DFT results

DFT (LDA) run on tetragonal Al7Sr2Zn (P-4m2) finished: volume per atom = 20.8 A^3/atom
DFT-PBEsol run on tetragonal PSr2 (I4_1/amd) (remark: doubtful) finished: ρph(300 K) in the ab plane = 211.4 μΩ-cm, phonon-limited resistivity along the c axis at 300 K = 195.1 μΩ-cm, electron-phonon coupling strength λ = 0.437, electronic mean free path ℓ at 300 K = 2.345 nm
DFT-r2SCAN run on rhombohedral Cl6HgNa2Pb (R3), +0.75% axial strain in the [1-100] direction finished: mean transverse normal strain = -0.287 %
DFT (LDA) run on monoclinic Ag5CuNi2 (P2/m) (remark: doubtful: it includes the strain energy of another functional's geometry) finished: formation energy referenced to the R-3m phases of NiCu3 and NiAg3 = 59.49 meV/atom
optB88-vdW run on rhombohedral zirconium diselenide (R-3m) finished: theoretical min. direct gap = 1.084 eV [measured: ZrSe2 (P-3m1): smallest direct gap 1.61 eV]
DFT-r2SCAN run on monoclinic CGe2Si6Sn3 (C2) finished: formation energy per atom = 0.26 eV/atom
HSE06+D3(BJ) run on rhombohedral AsMg2PS6 (R3) (remark: without LO-TO splitting) finished: highest optical phonon frequency at Γ = 594 cm^-1
mBEEF run on tetragonal Mo3Nb5 (P4/mmm), at p = 3 GPa finished: volume per atom = 16.4 A^3/atom
DFT-PBEsol run on triclinic C2ORbS5Sc (P1) finished: hole effective mass mh* harmonically averaged over directions = 1.427 m₀, polycrystalline shear modulus in the Voigt-Reuss-Hill approximation = 7.33 GPa, Hill-averaged Young's modulus = 19.79 GPa, maximum zone-centre vibrational frequency of the computational cell = 1352 cm^-1, Hill-averaged Poisson ratio = 0.350, longitudinal sound speed in the polycrystalline material = 3.546 km s⁻¹
DFT-PBEsol run on tetragonal AgPd2Pt (P4/mmm) finished: volume per atom = 15.1 A^3/atom
DFT-PBEsol run on triclinic CsSe3Si (P-1) (remark: doubtful: two programs disagree under PBEsol) finished: electron effective mass m* = 0.79 m₀
DFT-PBEsol run on Na2SrBr4 (C2/m) finished: formation energy per atom = -1.89 eV/atom
rev-vdW-DF2 run on monoclinic BaO7SrV2 (C2) finished: formation energy per atom = -2.96 eV/atom
PBE0 run on Ca6SeSTe4 (C2/m) finished: theoretical min. direct gap = 3.127 eV
DFT (LDA) run on cubic AlRh2Zn (Fm-3m) finished: lowest Γ-point phonon frequency excluding acoustic modes (imaginary reported as negative) = 205.2 cm^-1
DFT-r2SCAN run on monoclinic BiFO2Pb (P2_1/m), -0.75% axial strain in the [001] direction finished: static k value = 27.0
DFT-PBEsol run on tetragonal ordered Cd0.8Zn0.2Se0.2Te0.8 (I-4m2), -2.25% equibiaxial strain in (001) finished: volume per atom = 31.1 A^3/atom
DFT-PBEsol run on orthorhombic Ta2TiW3 (Cmm2) finished: longitudinal sound speed in the polycrystalline material = 4.564 km s⁻¹, polycrystalline shear wave velocity = 2.216 km s⁻¹, Debye characteristic temperature from elastic data = 292.1 K
HSE12s run on TaCuGaAl (Pmmm) (remark: without LO-TO splitting) finished: highest optical phonon frequency at Γ = 352 cm^-1
DFT-PBEsol run on orthorhombic OPScSr (Pmc2_1) finished: formation energy per atom = -2.12 eV/atom
PET-OMAD-S (machine-learned potential) run on cooperite (platinum monosulfide) finished: formation energy per atom = -0.47 eV/atom [measured: formation enthalpy -82.43 kJ/mol (cooperite, 298.15 K)]
DFT (LDA) run on BaCaNi2Ru2Ge4 (C222) finished: near-Fermi-level density of states (DOS, window half-width ≈ 0.4 eV) = 0.451 states/eV per atom, formation energy referenced to the I-4m2 phases of CaNiRuGe2 and BaNiRuGe2 = 33.88 meV/atom
DFT (LDA) run on CsH2P (Amm2) finished: volume per atom = 19.7 A^3/atom
DFT-r2SCAN run on alpha-cadmium(II) sulfate, at p = 8 GPa (remark: without LO-TO splitting) finished: highest optical phonon frequency at Γ = 1147 cm^-1